With r²SCAN, we obtain for α-PdCl₂ a frequency of the highest optical mode at q = 0 neglecting LO–TO splitting of 328 cm⁻¹, a ratio of strongest-line to total infrared intensity (I_max/I_tot) of 88 %, an IR intensity of the strongest mode of 188 km/mol per formula unit, a total integrated infrared absorption intensity per unit volume of 2.91 km/mol per Å³ and a frequency of the most intense IR-active mode of 322 cm⁻¹.
With r²SCAN, we obtain for MgCo₂B₂ (space group I4/mmm) a frequency of the highest optical mode at q = 0 neglecting LO–TO splitting of 578 cm⁻¹, a wavenumber of the softest optical phonon of 243 cm⁻¹ and a r.m.s. frequency √⟨ω²⟩ of the vibrational modes of 396 cm⁻¹.
With r²SCAN+rVV10, we obtain for SeO₂ (space group P4₁2₁2) a frequency of the highest optical mode at q = 0 neglecting LO–TO splitting of 853 cm⁻¹.
With r²SCAN, we obtain for BaAu2Sn2 (space group P4/nmm) a frequency of the highest optical mode at q = 0 neglecting LO–TO splitting of 145 cm⁻¹ and a wavenumber of the softest optical phonon of -14 cm⁻¹.
Calculations on Li₃UN₃ (space group Pm3̄m) with r²SCAN yield a frequency of the highest optical mode at q = 0 neglecting LO–TO splitting of 542 cm⁻¹, a ratio of strongest-line to total infrared intensity (I_max/I_tot) of 58 %, an IR intensity of the strongest mode of 8897 km/mol per formula unit, a total integrated infrared absorption intensity per unit volume of 184.82 km/mol per Å³ and a frequency of the most intense IR-active mode of 542 cm⁻¹.
With r²SCAN, we obtain for ScRu₄B₄ (space group I4₁/acd) a frequency of the highest optical mode at q = 0 neglecting LO–TO splitting of 819 cm⁻¹, a wavenumber of the softest optical phonon of 67 cm⁻¹ and a frequency of Sc vibrating in phase with its periodic images of 142 cm⁻¹.
Calculations on Mg3B5C (space group P-6m2) with r²SCAN yield a frequency of the highest optical mode at q = 0 neglecting LO–TO splitting of 817 cm⁻¹.
As measured, Ba2NiWO6 (Fm-3m) has a highest zone-centre phonon of 816 cm⁻¹ (powder, Raman). With r²SCAN+U, we obtain for double perovskite Ba₂NiWO₆ a frequency of the highest optical mode at q = 0 neglecting LO–TO splitting of 814 cm⁻¹, a ratio of strongest-line to total infrared intensity (I_max/I_tot) of 48 %, an IR intensity of the strongest mode of 4929 km/mol per formula unit, a total integrated infrared absorption intensity per unit volume of 77.50 km/mol per Å³ and a frequency of the most intense IR-active mode of 317 cm⁻¹.
With r²SCAN, we obtain for BaPd₅Sb₄ (space group I4̄) a frequency of the highest optical mode at q = 0 neglecting LO–TO splitting of 212 cm⁻¹, a wavenumber of the softest optical phonon of 34 cm⁻¹ and a frequency of Ba vibrating in phase with its periodic images of 56 cm⁻¹.
Calculations on Ca₂V₂O₇ (space group P1̄) with r²SCAN yield a frequency of the highest optical mode at q = 0 neglecting LO–TO splitting of 945 cm⁻¹, a scattering efficiency S of the strongest band at Raman shifts from 120 to 400 cm⁻¹ of 107.2 10⁻⁹ per cm and steradian, a fraction of the full spectrum's integrated Raman intensity due to the strongest line from 120 to 400 cm⁻¹ of 9 % and a total Raman scattering efficiency in the 120–400 cm⁻¹ range (excluding LO modes) of 482.3 10⁻⁹ per cm and steradian.
Calculations on Ba₂CoB₆O₁₂ (space group R3̄) with PBEsol+U yield a frequency of the highest optical mode at q = 0 neglecting LO–TO splitting of 1509 cm⁻¹, a ratio of strongest-line to total infrared intensity (I_max/I_tot) of 41 %, an IR intensity of the strongest mode of 7040 km/mol per formula unit and a total integrated infrared absorption intensity per unit volume of 72.76 km/mol per Å³.
With r²SCAN, we obtain for CaNi₂Al₈ (space group Pbam) a frequency of the highest optical mode at q = 0 neglecting LO–TO splitting of 435 cm⁻¹, a wavenumber of the softest optical phonon of 83 cm⁻¹ and a frequency of Ca vibrating in phase with its periodic images of 183 cm⁻¹.
With r²SCAN, we obtain for β-Ca2SiO4 (space group P21/c) a frequency of the highest optical mode at q = 0 neglecting LO–TO splitting of 992 cm⁻¹, a strongest IR line intensity at 770–1250 cm⁻¹ normalized to the sum over the entire spectrum of 15 %, an integrated molar absorption coefficient of the strongest IR line from 770 to 1250 cm⁻¹ of 718 km/mol per formula unit and a total IR intensity per unit volume between 770 and 1250 cm⁻¹ of 27.06 km/mol per Å³.
Experimentally, Y2Mn2O7 (Fd-3m) has a highest zone-centre phonon of 591 cm⁻¹ (powder, Raman). Calculations on pyrochlore Y₂Mn₂O₇ with r²SCAN+U yield a frequency of the highest optical mode at q = 0 neglecting LO–TO splitting of 701 cm⁻¹, a ratio of strongest-line to total infrared intensity (I_max/I_tot) of 69 %, an IR intensity of the strongest mode of 8911 km/mol per formula unit, a total integrated infrared absorption intensity per unit volume of 105.65 km/mol per Å³ and a frequency of the most intense IR-active mode of 451 cm⁻¹.
Experiment gives CuInO2 (R-3m) a highest zone-centre phonon of 678 cm⁻¹ (3-layer polytype, powder, Raman). With r²SCAN+U, we obtain for delafossite CuInO₂ a frequency of the highest optical mode at q = 0 neglecting LO–TO splitting of 665 cm⁻¹, a ratio of strongest-line to total infrared intensity (I_max/I_tot) of 62 %, an IR intensity of the strongest mode of 1086 km/mol per formula unit, a total integrated infrared absorption intensity per unit volume of 31.99 km/mol per Å³ and a frequency of the most intense IR-active mode of 377 cm⁻¹.
Calculations on ScTi₄N₆ (space group Cmcm) with r²SCAN yield a frequency of the highest optical mode at q = 0 neglecting LO–TO splitting of 750 cm⁻¹, a wavenumber of the softest optical phonon of 90 cm⁻¹ and a frequency of Sc vibrating in phase with its periodic images of 247 cm⁻¹.